Calculated properties

In2ZnCu2S5 (space group Cm) was studied in r2SCAN meta-GGA, where its mass per unit volume equals 4.63 g/cm³, its ΔE vs. competing phases equals 12 meV/atom and its cohesive energy (E_coh) equals 3.58 eV per atom.
LiGe2N3 (space group Cmc2_1) was studied in r2SCAN meta-GGA, where its formation enthalpy equals -0.43 eV per atom.
Interstitial P in La4Pd3Sn (space group Pmm2) was studied in r2SCAN meta-GGA, where its interstitial phosphorus binding energy equals 1.88 eV, its excess volume of the cell with one added P atom over the pristine cell equals 19.0 Å^3 and its change in total cell magnetisation on addition of one phosphorus atom equals 0.00 μB.
Within r2SCAN+rVV10, PtRu11O48 (space group C2) (remark: the magnetic order is undecided) is found to have a largest site-resolved magnetic moment of 0.40 μB, a μ_0M of 0.03 T and a magnetic energy difference ΔE = E_other − E_FM (lowest-energy other order) of 0.0 meV per magnetic atom.
Within r2SCAN meta-GGA, Y3Sb2Te (space group I4/mmm) is found to have a magnetic moment per atom of 0.00 μ_B/atom.
ordered CdGe0.5Si0.5As2 (space group I-4) was studied in r2SCAN+rVV10, where its volume equals 24.3 Å^3/atom.
TaSb3O7(111) surface (space group C222_1) was studied in r2SCAN meta-GGA (remark: perhaps lowered by a distortion), where its surface energy γ equals 0.04 J/m^2.
Al2Te3 (space group Cc) was studied in r2SCAN+rVV10, where its formation enthalpy equals -0.53 eV per atom. In experiments on Al2Te3 (phase not stated), the formation enthalpy is -78 kcal/mol (298 K, combustion microbomb calorimetry).
tetragonal Ta5Si3(411) surface was studied in r2SCAN meta-GGA, where its surface energy γ equals 2.60 J/m^2.
Within r2SCAN, against HSE06's band edges, a gallium dopant on a silicon site in SiO2 (space group Pm-3m) is found to have an acceptor energy level E_A measured from the top of the valence band of 3.20 eV, a depth ΔE of the deepest defect level from the closer of E_c and E_v of 3.20 eV, a defect PL peak position of 2.51 eV and a defect capture barrier E_b (classical) of 0.94 eV.
Within r2SCAN+rVV10, wurtzite LiBr is found to have a G of 7 GPa and a Young's modulus of elasticity of 19 GPa. In the lab, LiBr (NaCl structure, Fm-3m) shows a Young's modulus of 37.67 GPa (polycrystal, 298 K, Voigt-Reuss-Hill average of single-crystal constants, from single-crystal elastic constants). In the lab, LiBr (rock salt, Fm-3m) shows a shear modulus of 14.7 GPa (300 K, Hill average of single-crystal elastic constants, ultrasonic pulse).
Within r2SCANh, CuAg2SbS4 (space group I-42m) is found to have a magnetic moment per atom of 0.00 μ_B/atom.
Within r2SCAN meta-GGA, InRu5Hf4(105) surface (space group P4/mmm) is found to have a surface energy γ of 2.45 J/m^2.
CuTi4O2(131) surface (space group Cmcm) was studied in r2SCAN meta-GGA, where its surface energy γ equals 1.86 J/m^2.
Within derived from HSE06, and from the study of doping limits (r2SCAN, against HSE06's band edges), Ag2Ba2Te3 (space group C2/m) is found to have a separation of the n-type and p-type Fermi-level pinning energies of 0.87 eV.
Zn2GeTe4 (space group I-4) was studied in mBJ, where its calculated difference between the lowest direct gap and the fundamental band gap in mBJ equals 0.22 eV.
Within r2SCAN meta-GGA, PtRh2Re (space group P4/mmm) is found to have a mass per unit volume of 17.02 g/cm³, a ΔE vs. competing phases of 14 meV/atom, a cohesive energy (E_coh) of 6.13 eV per atom and a density of states at the Fermi energy of 0.84 per eV per atom.
Within r2SCAN+U, a neutral vanadium monovacancy in V3CrO6 (space group P1) (in the vanadium-rich limit) is found to have an E_f of 3.95 eV.
Within the study of adsorption in HSE06+D4 (starting from r2SCAN's structures), BiZr3Te(001) surface (space group P2_1/m) is found to have a H* adsorption energy ΔE_ads (hybrid DFT, HSE06+D4) of -0.89 eV.
CaCN2 (space group R-3m) was studied in the study of doping limits (r2SCAN, against HSE06's band edges), where its n-type Fermi-level pinning position below the conduction band edge equals -0.01 eV and its E_pin(p-type) − E_VBM equals 0.97 eV.
The (100) surface of GaAlP2 (space group P-4m2) was studied in r2SCAN+rVV10, where its semi-local DFT electron affinity (EA) equals 3.94 eV and its semi-local DFT ionization potential (IP) equals 5.73 eV.
The (103) surface of BaAuGa2Ge (space group I4mm) was studied in r2SCAN meta-GGA (remark: on the GaGe side of (103), with the saddle 0.26 eV below the gas), where its E_a(H2O(g) dissociative adsorption, r2SCAN) equals 0.00 eV.
The (010) surface of YSiSe3 (space group P21/c) was studied in r2SCAN+rVV10, where its surface energy γ equals 0.56 J/m^2.
PdCu24Al7 (space group Imm2) was studied in r2SCAN meta-GGA, where its magnetic moment per atom equals 0.00 μ_B/atom.
The (11-2) surface of TiTaMo (space group C2/m) was studied in r2SCAN+rVV10, where its work function Φ equals 4.70 eV.
TiSn7O40S8 (space group P-1) was studied in r2SCANh, where its calculated energy band gap equals 4.42 eV.
Pd4Fe3 (space group I4/mmm) was studied in r2SCAN meta-GGA, where its G equals 46 GPa and its Young's modulus of elasticity equals 125 GPa.
NbCuO3(110) surface (space group C2/m) was studied in r2SCAN meta-GGA, where its molecular H2 adsorption energy (DFT, r2SCAN) equals -0.07 eV.
MnSi35C36 (space group P3m1) was studied in r2SCAN meta-GGA, where its mass per unit volume equals 3.27 g/cm³, its ΔE vs. competing phases equals 40 meV/atom, its cohesive energy (E_coh) equals 6.38 eV per atom and its density of states at the Fermi energy equals 0.04 per eV per atom.
Cu3KS2 (space group C2/m) was studied in HSE06 hybrid DFT, where its calculated direct gap E_g^dir equals 1.62 eV. Experimentally, Cu3KS2 (C2/m) has a band gap of 1.46 eV (powder, UV-vis absorption).
Within HSE06, as a correction to r2SCAN, the (100) surface of BiInO3 (space group Pna21) (against: GaAs) is found to have a HSE06 depth of the valence band maximum below the vacuum level of 6.88 eV and an E_vac − E_C (HSE06) of 2.71 eV.
Within r2SCAN meta-GGA, GaHf3N2 (space group P63/mmc) is found to have a bulk elastic modulus of 197 GPa.